1. HfZrMoN2 [Cm]: MACE-MPA-0 (machine-learned potential) (remark: without LO-TO splitting) highest phonon wavenumber at q = 0 (without LO–TO splitting) 544 cm-1
2. SC16 GaAs [Pa-3], ε_[111] = -3%, uniaxial: DFT-r2SCAN mean atomic volume 20.7 Å³ per atom [lab value: unstrained GaAs (F-43m): volume 22.59 Å³/atom (diffraction)]
3. Ti2NbSb [P4/mmm]: DFT-r2SCAN mean atomic volume 18.1 Å³ per atom
4. Ti3Au2In [P4/mmm], P = 8 GPa: r2SCAN-L (remark: doubtful) magnetization M 0.40 μ_B/atom
5. Na6Fe2O5 [Cm]: DFT-r2SCAN maximum site-projected spin moment 3.452 μ_B
6. ZrW2MoC4 [C2/m]: MACE-MPA-0 (machine-learned potential) mean atomic volume 11.1 Å³ per atom
7. monoclinic tetrathiafulvalene (C6H4S4): HSE06+D3(BJ) (remark: doubtful) conduction-band effective mass 1.30 m_0
8. Al2Cr2C3 [C2/m]: DFT-PBEsol mean atomic volume 10.2 Å³ per atom
9. Sc4IrNi2Zn [R-3m]: MACE-MPA-0 (machine-learned potential) formation energy -0.61 eV/atom
10. Pd2CdAuZn [Cmcm]: DFT-HSE06 near-Fermi-level density of states (DOS, window half-width ≈ 0.2 eV) 0.235 states/eV per atom
11. Mn2RuGaN [P4/mmm]: DFT-PBEsol formation energy -0.30 eV/atom
12. C22H10Cl4N2 [P-1], P = 4 GPa: rVV10 mean atomic volume 10.2 Å³ per atom [lab value: C22H10Cl4N2 (P-1) at ambient pressure: volume 12.57 Å³/atom (174 K, diffraction)]
13. InSbF6 [R-3]: AM05 (remark: doubtful) hole eff. mass (directional harmonic avg.) 3.224 m_0
14. BeO [P42/mnm], +3% biaxial strain in the (100) plane: SCAN strong-absorption onset (α = 10 μm⁻¹) 8.451 eV, reflectivity R(λ = 589 nm) 6.393 %, n at 589 nm 1.677, extinction coefficient at 589 nm 0.000, n at 193 nm 1.817, extinction coefficient at 193 nm 0.000 [lab value: unstrained BeO (hexagonal, P63mc): refractive index 1.719 (293 K)]
15. In2Al4P3Sb3 [P-4m2], constrained to the Ga2Al4P3Sb3 lattice: N12-SX calculated minimum vertical band gap 1.189 eV
16. Ru2NiGeSi2 [P4/mmm]: DFT-r2SCAN length of lattice vector a 2.958 Å, length of lattice vector c 8.464 Å, D_calc 8.737 g/cm^3, mean nearest-neighbor separation 2.498 Å